We ran r2SCAN+rVV10 on tetragonal Ni$_{5}$SiSe$_{2}$ (space group I4/mmm) and found that its average volume per atom is 13.9 Å³ per atom.

We ran r2SCAN on monoclinic Mn$_{6}$Fe$_{3}$Si$_{3}$O$_{16}$ (space group C2) (remark: the magnetic order is undecided) and found that its highest magnetic moment on any atom is 4.04 Bohr magnetons, its magnetization is 0.00 T and its energy of the lowest non-ferromagnetic order relative to the ferromagnetic state is -147 meV per magnetic atom.

When CsLiSnSe2 (space group Pnma) is calculated with r2SCAN+rVV10, the formation energy from the elements is -1.05 eV/atom.

When cubic IrSbTe (space group P2$_{1}$3) (compare: elements) is calculated with PBE, the volume per atom (PBE) is 22.73 Å³ per atom and the energy of formation calculated with the PBE functional is -0.389 eV/atom.

When orthorhombic TlCaHfF$_{7}$ (space group Cmcm) is calculated with r2SCAN0, the formation energy from the elements is -3.83 eV/atom.

We ran r2SCAN on Ce3Ga2B12 (space group I41/amd) (remark: the magnetic order is undecided) and found that its highest magnetic moment on any atom is 0.99 Bohr magnetons, its magnetization is 0.12 T and its abs(P(E$_{F}$)) is 20 %.

We ran PBE on PrCu2Ge2 (space group I4/mmm, No. 139) and found that its ρ$_{calc}$ is 7.60 g/cm3, its energy above the convex hull of competing phases is -68 meV per atom and its DOS at E$_{F}$ is 0.26 per eV per atom.

We ran PBEsol on tetragonal NbV$_{4}$C$_{4}$ (space group I4/m) and found that its formation energy from the elements is -0.57 eV/atom.

We ran r2SCAN+U on tetragonal Mg$_{10}$Ni$_{5}$O$_{16}$ (space group I4/mmm) and found that its highest magnetic moment on any atom is 1.58 Bohr magnetons, its magnetization is 0.00 T, its abs(P(E$_{F}$)) is 0.0 % and its energy of the lowest non-ferromagnetic order relative to the ferromagnetic state is -6 meV per magnetic atom.

When monoclinic NaNi$_{2}$GeO$_{6}$ (space group C2/m) is calculated with r2SCAN+rVV10 (remark: the magnetic order is undecided), the net magnetization is 0.10 μB per atom.

When monoclinic Sm$_{2}$MnCrO$_{6}$ (space group P2$_{1}$/c) is calculated with r2SCAN (remark: 4f moments left out; the magnetic order is undecided), the net magnetization is 0.10 μB per atom.

We ran PBE on L12 TaRh$_{3}$ and found that its average volume per atom is 14.7 Å³ per atom. Measurements on it find a volume of 14.38 Å³/atom (diffraction).